DFT-PBEsol predicts that Cu2MgSeSiTe3 (#8) has a mean atomic volume of 25.7 Å³ per atom.
PET-MAD-S 1.6+D3(BJ) (machine-learned potential) predicts that AsAuSn (#160) has a lowest q = 0 optical phonon frequency ν_opt (minus sign if imaginary) of 60.49 1/cm.
DFT-HSE06 gives Al3AsInN3 (#6) (at 4 GPa) a lowest q = 0 optical phonon frequency ν_opt (minus sign if imaginary) of 81.21 1/cm.
r2SCAN0 predicts that AsBr2Cd4Sb (#82) has a calculated min. direct gap of 2.192 eV.
SevenNet-0 (machine-learned potential) predicts that Al3InP3Sb (#156) (on the lattice of InGa3P3Sb) has a lowest q = 0 optical phonon frequency ν_opt (minus sign if imaginary) of 48.04 1/cm.
MACE-MPA-0 (machine-learned potential) predicts that Ta2NbWMo2 (Cmmm) has an incompressibility of 273 GPa.
In the lab, AlCl4Cu (P-42c) shows an optical gap of 4.39 eV (powder, diffuse reflectance). DFT-r2SCAN gives AlCl4Cu (#82) a calculated band gap of 3.22 eV.
DFT-PBEsol gives HfIrMnTi (#99) an incompressibility of 215 GPa.
rVV10 predicts that Mo4S3SeTe4 (#156) has a formation energy of -0.46 eV per atom.
DFT-PBEsol predicts that Rb6H4IBr (C2/m) (remark: doubtful) has a hole effective mass m_h* harmonically averaged over directions of 1.806 m₀.
r2SCAN+rVV10 predicts that AuGaSn (#216) (on the lattice of NiGaSn) has a density of states within about 0.2 eV of the Fermi energy of 0.226 states/eV per atom, an average Fermi velocity of 11.35 10⁵ m/s, a ħω_p (directional average) of 6.971 eV and an orientation-averaged ρλ product of 12.72 10⁻¹⁶ Ω m².
DFT-HSE06 gives WRu4Al3 (I4/mmm) (-2.25% uniaxial strain along [100]) a calculated band gap of 0.00 eV.
DFT-r2SCAN predicts that Bi2Te2SeS (P-1) (remark: doubtful: the gap is so narrow that the bands may be inverted) has a m_e* of 0.07 m₀.
optB88-vdW gives As2CaN4 (#9) a m_e* of 0.37 m₀.
GW (G₀W₀@r2SCAN) predicts that Cd2K2OSe2 (#12) (+3% biaxial strain in the (010) plane, other dimensions held) has a calculated min. direct gap of 2.431 eV.
r2SCAN+rVV10 predicts that Hf2TiPt9 (P-3m1) has a mean atomic volume of 15.6 Å³ per atom.